First-principles data

| Crystal | Space group | System | Theory | Remark | Result | observed |
|---|---|---|---|---|---|---|
| α-germanium monotelluride | - | +1.5% uniaxial deformation along [112̄0] | PBEsol | - | lowest optical phonon at the zone centre (negative if imaginary) 55.16 cm⁻¹ | - |
| BRe₃ | No. 63 | +3% uniaxial deformation along [010] | PBE | - | computed band gap 0.00 eV | unstrained BRe3 (Cmcm): band gap 0 eV (a metal, no gap) |
| AlMoW | No. 107 | in the unit cell of MoCrAl | optB88-vdW | - | density of states within about 0.2 eV of the Fermi level 0.879 states/eV per atom; mean Fermi velocity 3.108 10⁵ m/s | - |
| Mg2HgO3 | Immm | - | PBEsol | doubtful: the gap is so narrow that the bands may be inverted | hole mass (harmonic mean over directions) 1.191 m_e | - |
| Cu₇InO₄ | No. 10 | - | PW91 | doubtful: the gap is so narrow that the bands may be crossed or inverted | computed smallest direct gap 0.680 eV | - |
| MoReS₄ | No. 187 | at p = 6 GPa | rev-vdW-DF2 | - | volume 16.1 Å³/atom | - |
| β-elemental tin | - | - | r2SCAN | without LO-TO splitting | highest zone-center phonon frequency 127 cm-1 | highest zone-centre phonon 125.1 cm⁻¹ (beta-Sn, body-centred tetragonal, 300 K, Raman scattering) |
| Mo₂Te₈VW | No. 6 | - | rSCAN | - | density of states within about 0.4 eV of the Fermi level 0.319 states/eV per atom | - |
| BaO₆PbSn₂ | No. 25 | - | PBEsol | - | lattice constant a 4.121 Å; lattice constant b 8.219 Å; lattice constant c 4.122 Å; density 8.063 g/cm³; mean distance to the nearest neighbour 2.181 Å | - |
| ZrTiVN3 | P3m1 | - | PET-OMat-S (machine-learned potential) | - | lowest optical phonon at the zone centre (negative if imaginary) 139.5 cm⁻¹ | - |
| CsCl-type CsAu | Pm-3m | at 8 GPa | PBE+D3(BJ) | - | volume 27.9 Å³/atom | CsAu (Pm-3m) at ambient pressure: volume 38.60 Å³/atom (293 K, diffraction) |
| CMg₂Na₂S | No. 99 | - | PET-MAD-S 1.6 (machine-learned potential) | - | elastic constant C44 14.26 GPa; Poisson's ratio (Hill average) 0.246; longitudinal speed of sound in a polycrystal 6.196 km/s; transverse speed of sound in a polycrystal 3.595 km/s; elastic Debye temperature 451.3 K | - |
| Bi₂O₆Zn | No. 31 | -2.4% uniaxial deformation along [010] | MACE-MPA-0 (machine-learned potential) | - | energy relative to the unstrained cell 2.165 meV/atom; uniaxial stress, positive in tension -2.072 GPa | - |
| thenardite-type silver(I) sulfate | - | (100) plane strained biaxially by -2% | mBJ | - | mean electron effective mass 0.56 m_e | - |
| Ge2SiN4 | Pm | +2% uniaxial strain along [010], other dimensions held | LDA | - | computed band gap 2.88 eV | - |
| Cl₆CrK₃Na | No. 166 | at p = 4 GPa | r2SCAN | - | lattice constant a 12.07 Å; lattice constant c 6.395 Å; density 2.499 g/cm³; mean distance to the nearest neighbour 2.629 Å; shortest distance from Cl to its first shell of neighbours 2.492 Å; longest distance from Cl to its first shell of neighbours 2.492 Å | - |
| BN₂Sb | No. 51 | - | LDA | doubtful: it includes the strain energy of another functional's geometry | formation energy -0.01 eV/atom | - |
| zinc-blende BP | F-43m | - | PBEsol | - | density 3.003 g/cm³; mean distance to the nearest neighbour 1.958 Å; lattice constant a 4.521 Å; mean distance from the B site to its 4 nearest neighbours 1.958 Å | density 2.97 g/cm³ (sphalerite, theoretical (X-ray) density), a = 4.54 Å (300 K) |
| MgCuO2 | P3m1 | - | PBE+U | - | net magnetic moment 0.25 μB/atom | - |
| Ti4CN3 | Cmmm | +1% biaxial strain in the (100) plane | GFN1-xTB (tight binding) | - | volume 9.5 Å³/atom | - |
| AgAl₄ | No. 139 | in the unit cell of CuAl₄ | PBEsol | - | mean distance to the nearest neighbour 2.733 Å; mean distance from the Ag site to its 12 nearest neighbours 2.759 Å | - |
| AuBiH₄ | No. 65 | - | r2SCAN+D3(BJ) | doubtful: it includes the strain energy of another functional's geometry | formation energy 0.48 eV/atom | - |
| InBAl2Sb4 | Pm | - | r2SCAN | - | computed smallest direct gap 0.269 eV | - |
| CRh₃Y | No. 221 | -1.5% uniaxial deformation along [111] | PBEsol | - | lowest optical phonon at the zone centre (negative if imaginary) 91.35 cm⁻¹ | - |
| Al₅Rh₂ | No. 194 | (101̄0) plane strained biaxially by +0.5% | PBEsol | - | density of states within about 0.4 eV of the Fermi level 0.174 states/eV per atom; energy relative to the unstrained cell 0.638 meV/atom; mean in-plane stress, positive in tension 1.375 GPa | - |
| AsBe₂BiK₂ | No. 187 | - | PBEsol | doubtful: the gap is so narrow that the bands may be inverted | hole mass (harmonic mean over directions) 0.183 m_e | - |
| sodium metagermanate | No. 36 | (001) plane strained biaxially by +2.25% | r2SCAN+D3(BJ) | - | computed smallest direct gap 3.872 eV | - |
| B₅CHf₂Zr₄ | No. 156 | -1% uniaxial deformation along [0001] | PBEsol | - | density of states within about 0.4 eV of the Fermi level 0.506 states/eV per atom; energy relative to the unstrained cell 0.900 meV/atom; uniaxial stress, positive in tension -1.821 GPa | - |
| CNZr₂ | No. 166 | - | SevenNet-0 (machine-learned potential) | - | formation energy -1.34 eV/atom | - |
| Cd₄Pb₃Sr₄Te₃ | No. 8 | - | PBE | - | shortest distance from Pb to its first shell of neighbours 2.928 Å; longest distance from Pb to its first shell of neighbours 3.187 Å | - |
| WMo3S3Se5 | P3m1 | +3% biaxial strain in the (0001) plane | PBE+D3(BJ) | - | lattice constant a 3.326 Å; lattice constant c 24.70 Å; density 6.754 g/cm³; mean distance to the nearest neighbour 2.489 Å; shortest distance from Se to its first shell of neighbours 2.536 Å; longest distance from Se to its first shell of neighbours 2.554 Å | - |
| ScY | No. 187 | - | WC | - | computed band gap 0.00 eV | - |